{"formula": "delafossite silver indium oxide", "xc": "DFT (r2SCAN)", "average volume per atom [A^3/atom]": 14.8, "lab value": "volume 14.63 Å³/atom (diffraction)"}
{"formula": "MoO6Sr2Ta", "sg": "P2_1/c", "xc": "r²SCAN+U", "net spin moment [μ_B/atom]": 0.00}
{"formula": "CuNi4O5", "sg": "I4/m", "xc": "r²SCAN+U", "largest atom-resolved magnetic moment [μ_B]": 1.71, "saturation magnetisation μ_0M_s [T]": 1.13}
{"formula": "Ag2Ga6Sr3Zn4", "sg": "I4/mmm", "xc": "DFT (r2SCAN)", "net spin moment [μ_B/atom]": 0.00}